Calculated properties

1. NpTe (Fm-3m): r2SCAN net moment 2.3 μB/atom
2. MnFe6Ge (P-6m2), +2.4% uniaxial strain along [11-20]: HSE06 net moment 2.6 μB/atom
3. Cu2ZnVS4 (I-42m): r2SCAN net moment 0.1 μB/atom
4. FeTi2Si2 (P4/mbm): WC net moment 0.2 μB/atom
5. NbVS2Se2 (P-3m1), spins ferromagnetic: PBEsol net moment 0.1 μB/atom
6. MgCrF5 (C2/c): HSE06 net moment 0.4 μB/atom
7. MnPd (P4/mmm), at 6 GPa: r2SCAN (remark: not the ground state; doubtful: it relaxed to a cell whose proportions differ from the given one's by over 8%) net moment 2.3 μB/atom
8. LuPt2Ni (P4/mmm): MS2 net moment 0.2 μB/atom
9. La2Rh4CoBi3 (P-4m2): r2SCAN net moment 0.2 μB/atom
10. Co2Fe2Ni3 (Cm), on the lattice of Co2Pd2Ni3: PBEsol net moment 1.5 μB/atom
11. UFe4Si4 (I4/m), +3.6% biaxial strain in the (001) plane: MS0 (remark: not the ground state) net moment 0.4 μB/atom
12. NbVBr6 (Fm-3m): LDA net moment 0.3 μB/atom
13. ZrVFe3Co (R3m), on the lattice of ZrNbFe3Co: PBEsol (remark: doubtful) net moment 0.0 μB/atom
14. CrPt4NiP (P4/mmm): r2SCAN net moment 0.5 μB/atom
15. Co3NiAl2 (Cm), +0.8% biaxial strain in the (100) plane: HSEsol net moment 1.0 μB/atom
16. K2UBr6 (Fm-3m): r2SCAN net moment 0.2 μB/atom
17. LiVPO5 (Pnma): HSE03 net moment 0.1 μB/atom
18. RhNi2Pt2 (C2/m): SCAN+rVV10 net moment 0.6 μB/atom
19. GdTiO3 (P63/mmc): HSE06 net moment 1.4 μB/atom; vs measured: GdTiO3 (Pnma): saturation moment per atom 1.2 μB (single crystal, magnetometry)
20. CoPt2 (I4/mmm), +2% biaxial strain in the (001) plane, other dimensions held: PBEsol net moment 0.9 μB/atom
21. CrNiSi (Pnma), spins 90° spiral: LDA net moment 0.0 μB/atom
22. LiLa2FeO6 (R-3): WC (remark: not the ground state) net moment 0.3 μB/atom
23. LuFeSi (I4/mmm): HSE06 (remark: doubtful: it relaxed to a cell whose proportions differ from the given one's by over 8%) net moment 1.1 μB/atom
24. MnCN2 (P63/mmc), on the lattice of CoCN2: LDA net moment 0.5 μB/atom